DFT results

* GaSe, neutral gallium-on-selenium antisite in a sheet, 36-atom cell, Se-rich growth conditions: PET-OMat-S (machine-learned potential) E_f 4.0 eV
* TaNbAsP in Imm2: PET-OMAD-S (machine-learned potential) polycrystalline shear modulus in the Voigt-Reuss-Hill approximation 92.11 GPa, E_VRH 236.0 GPa
* B11 TiAu in P4/nmm, neutral Au vacancy, 32-atom cell: PBE electronic density of states near the Fermi level (within about 0.4 eV) 0.669 states/eV per atom
* SnGe(11-20) in #156, 8.6 Å film with H-terminated surfaces: PBEsol E_vac − E_VBM 4.5 eV
* rutile-type SiO2, fluorine atom occupying an oxygen lattice site, x_F = 12.5%: optB86b-vdW (remark: doubtful: the moment doesn't fit the electron count, so bands are partly filled on this k-mesh) computed largest gap near E_F 3.359 eV, computed gap between the highest occupied and lowest unoccupied levels 0.000 eV [measured: undoped SiO2 (P42/mnm): optical gap = 8.75 eV (single crystal, 290 K, optical absorption threshold)]
* Al3P2As in P3m1, (11-20) surface, 9.8 Å film: PBE+D3 (remark: doubtful: it includes the strain energy of another functional's geometry) surface energy 1.1 J m⁻²
* B1 SiC, nitrogen atom occupying a carbon lattice site, 1 out of 27: PBEsol unit-cell edge length a 4.037 Å, ⟨d⟩ from the doped site to its 6 NNs 2.056 Å, per-atom volume change ΔV/V_0 0.024 %
* AgInSe2(100) in #129, 7.9 Å slab: PBEsol electron affinity (EA) 4.5 eV